{"formula": "hexagonal RaTe", "sg": "P63/mmc, hexagonal", "xc": "G0W0 from r2SCAN", "quasi-particle gap from single-shot GW [eV]": 3.40}
{"formula": "monoclinic Na2MgTi(PO4)2(SO4)", "sg": "Cc, monoclinic", "xc": "G0W0 from r2SCAN", "quasi-particle gap from single-shot GW [eV]": 5.15}
{"formula": "Si4O7Te", "sg": "Cm", "xc": "G0W0 from r2SCAN", "quasi-particle gap from single-shot GW [eV]": 6.29}
{"formula": "rhombohedral Ca2Hg5Cd5O10(OH)2Cl2", "sg": "R3m, rhombohedral", "xc": "G0W0 from r2SCAN", "quasi-particle gap from single-shot GW [eV]": 3.10}
{"formula": "scheelite HoAsO4", "xc": "G0W0 from r2SCAN", "remark": "4f levels left out", "quasi-particle gap from single-shot GW [eV]": 7.05}
{"formula": "orthorhombic CaB2O4", "sg": "Pbcn, orthorhombic", "xc": "G0W0 from r2SCAN", "quasi-particle gap from single-shot GW [eV]": 8.56}
{"formula": "monoclinic BiAlHf2Ti4O16", "sg": "P2/c, monoclinic", "xc": "G0W0 from r2SCAN", "quasi-particle gap from single-shot GW [eV]": 3.42}
{"formula": "triclinic Nd2(C2H10N2)(SO4)4", "sg": "P-1, triclinic", "xc": "G0W0 from r2SCAN", "remark": "4f levels left out", "quasi-particle gap from single-shot GW [eV]": 9.58}
{"formula": "Ti3Ta2WO14", "sg": "P21/m", "xc": "G0W0 from r2SCAN", "quasi-particle gap from single-shot GW [eV]": 2.72}
{"formula": "triclinic KNa7Pt8As8S16", "sg": "P1, triclinic", "case": "against: InP", "xc": "G0W0 from r2SCAN", "quasi-particle gap from single-shot GW [eV]": 2.75}
{"formula": "tetragonal LiAlTe2", "sg": "I-42d, tetragonal", "case": "against: water", "xc": "G0W0 from r2SCAN", "quasi-particle gap from single-shot GW [eV]": 3.74}
{"formula": "K2Pb2Te3", "sg": "C2/c", "xc": "G0W0 from r2SCAN", "quasi-particle gap from single-shot GW [eV]": 1.44}
{"formula": "orthorhombic BeGeN2", "sg": "Pna21, orthorhombic", "xc": "G0W0 from r2SCAN", "quasi-particle gap from single-shot GW [eV]": 5.52, "measured": "BeGeN2 (Pmc21): band gap 4.9 eV (powder, diffuse reflectance)"}
{"formula": "ScAl7N8", "sg": "Cm", "xc": "G0W0 from r2SCAN", "quasi-particle gap from single-shot GW [eV]": 5.98}
{"formula": "wurtzite AlN", "xc": "G0W0 from r2SCAN", "quasi-particle gap from single-shot GW [eV]": 6.37, "measured": "band gap 6.2 eV (wurtzite, 300 K, direct)"}
{"formula": "tetragonal Ba3AlHO4", "sg": "I4/mcm, tetragonal", "case": "atoms: as cut", "xc": "G0W0 from r2SCAN", "quasi-particle gap from single-shot GW [eV]": 5.88}